cubic RhBiSe (P2$_1$3, no. 198) | DFT (PBEsol) | calculated min. direct gap 0.654 eV
monoclinic C$_4$H$_3$BrN$_2$ (P2$_1$/c, no. 14) | HSE06+D3(BJ) | calculated min. direct gap 4.562 eV
monoclinic Bi$_2$InO$_4$F (C2/m, no. 12), ε$_{biax}$ = -1.6% in the (001) plane | PBEsol+D3(BJ) | calculated min. direct gap 2.222 eV
Ruddlesden-Popper Sr2SnO4 (I4/mmm), at 1.5 GPa | DFT (PBEsol) | calculated min. direct gap 3.291 eV; vs experiment: Sr2SnO4 (Cmce) at ambient pressure: optical gap 4.6 eV (roughly, at an unstated temperature, by optical absorption)
post-perovskite magnesium metasilicate, ε$_{biax}$ = -1% in the (001) plane | DFT-LDA | calculated min. direct gap 5.343 eV; vs experiment: unstrained MgSiO3 (enstatite, Pbca): band gap 8.8 eV (300 K, normal-incidence specular reflectance)
trigonal LaTiTaO$_6$ (P$\bar{3}$1c, no. 163) | HSE06 hybrid DFT | calculated min. direct gap 5.322 eV
Li3BiO4 (I-43m), on the lattice of Li3NbO4 | HSE06 hybrid DFT | calculated min. direct gap 3.352 eV | shear modulus (VRH average) 62.30 GPa | E$_{VRH}$ 162.0 GPa | elastic stiffness coefficient c$_{11}$ 192.4 GPa | elastic stiffness coefficient c$_{12}$ 106.5 GPa | elastic stiffness coefficient c$_{44}$ 79.96 GPa
triclinic C$_{14}$H$_{12}$O$_8$S$_4$ (P$\bar{1}$, no. 2), [001] axis strained by +1%, remaining dimensions unchanged | DD-r2SCANH | calculated min. direct gap 2.799 eV
orthorhombic BiNS$_2$F$_6$ (Cmmm, no. 65), +0.75% [100]/[010] shear strain | HSE06+D3 | calculated min. direct gap 3.065 eV | strain energy 0.023 meV per atom | shear stress 0.037 GPa
trigonal ZrP$_2$O$_6$H$_2$ (P$\bar{3}$m1, no. 164), ε$_{biax}$ = -1.6% in the (0001) plane | DFT-LDA | calculated min. direct gap 4.486 eV
orthorhombic K$_2$SI$_3$Br$_3$ (Fmm2, no. 42), ε$_{biax}$ = +2.4% in the (001) plane | PBEsol+D3 | calculated min. direct gap 1.087 eV
AlBP2 (R3m), on the lattice of AlBAs2 | HSE06 hybrid DFT | calculated min. direct gap 1.943 eV
cubic SrSiCl$_6$ (Fm$\bar{3}$m, no. 225), using the BaSiCl$_6$ cell parameters | HSEsol+SOC | calculated min. direct gap 3.703 eV
rhombohedral ordered Mg$_{0.4}$Cd$_{0.6}$S$_{0.6}$Se$_{0.4}$ (R3m, no. 160) | DFT (PBEsol) | calculated min. direct gap 0.913 eV
trigonal ordered Mg$_{0.5}$Cd$_{0.5}$S (P3m1, no. 156), ε$_{biax}$ = +1% in the (10$\bar{1}$0) plane | B3PW91 | calculated min. direct gap 3.275 eV
monoclinic LaAlSe$_2$ (Cm, no. 8), P = 3 GPa | SCAN+rVV10 (remark: doubtful) | calculated min. direct gap 0.751 eV